Calculated properties

r2SCAN+rVV10 run on BN (P-6m2), neutral B monovacancy (V_B) (site 1 of 2), 36-atom supercell finished: mean outward shift of the defect site's first shell of neighbours = 0.066 Å, largest shift of a host atom = 0.066 Å
PBE run on GeSi2N4 (P2_1/m), neutral Si interstitial (Si_i), 28-atom supercell finished: calculated widest gap near the Fermi level = 1.315 eV, calculated gap between filled and empty levels = 1.234 eV
PBEsol run on T′-La2CuO4 (100) surface (I4/mmm), 10.0 Å slab finished: work function = 4.25 eV
PBEsol run on Cu2AlGaO4 (P-3m1), neutral Ga-on-Cu antisite, 32-atom cell, from the pure elements finished: formation energy = 0.28 eV
HSE06 run on Pb2SeTe (R-3m), (11-20) surface, 4.5 Å film finished: calculated band gap = 1.91 eV; vs experiment: bulk PbSe0.5Te0.5 (alloy, Fm-3m): band gap 0.3 eV (300 K, optical gap)
LDA run on ZrTiGe2Si2 (100) surface (C2), 8.7 Å slab finished: work function = 4.28 eV
PBE+D3 run on In (P63/mmc), (10-10) surface, 5.8 Å film finished: calculated band gap = 0.00 eV; vs experiment: bulk In (I4/mmm): band gap 0 eV (a metal, no gap)
PBE run on HfSiTe (P4/nmm), (100) surface, 5.5 Å film finished: mean distance to the nearest neighbour = 2.703 Å, distance between the film's outermost nuclei = 4.421 Å, shortest distance between two atoms = 2.501 Å
r²SCAN run on ordered Mg0.75Zn0.25O (Cmmm), neutral Zn monovacancy (V_Zn), 32-atom supercell finished: mean outward shift of the defect site's first shell of neighbours = 0.107 Å, largest shift of a host atom = 0.114 Å
PBE run on In4AsN3 (P-43m), P substituting for N, 1 in 12 finished: substitution energy = -0.84 eV
r²SCAN run on ordered Ga0.625Al0.375As (P3m1), neutral As antisite on the Ga site (As_Ga) (site 2 of 5), 48-atom supercell finished: calculated gap between filled and empty levels = 0.461 eV
revPBE run on ordered Sn0.125Ge0.875 (Amm2) finished: density of states within about 0.4 eV of the Fermi level = 0.059 states/eV per atom